ZrSe₃ (space group P2₁/m, No. 11), on the r2SCAN+rVV10 structure
functional: QSGW with the vertex
calculated VBM–CBM gap: 1.4 eV
observed: optical gap 1.1 eV (for indirect transitions, at room temperature, from a Tauc plot of absorption, on a single crystal)

scheelite-type MoCaO₄ (space group I4₁/a, No. 88)
functional: BLYP
elastic modulus C33: 104 GPa
elastic modulus C44: 28.6 GPa
elastic modulus C66: 34.1 GPa
observed: C33 128.2 GPa (tetragonal, single crystal, 298 K), C44 36.8 GPa (powellite, single crystal, 298 K), C66 45.58 GPa (tetragonal, single crystal, 298 K)

rock-salt SrO
functional: PBEsol, at 300 K with vibrations, on the crystal relaxed again in that
atomic volume: 17 Å^3/atom
observed: volume 17.18 Å³/atom (diffraction)

GaVNi₂ (space group Fm-3m, No. 225)
functional: rVV10
E_form: -0.2 eV atom⁻¹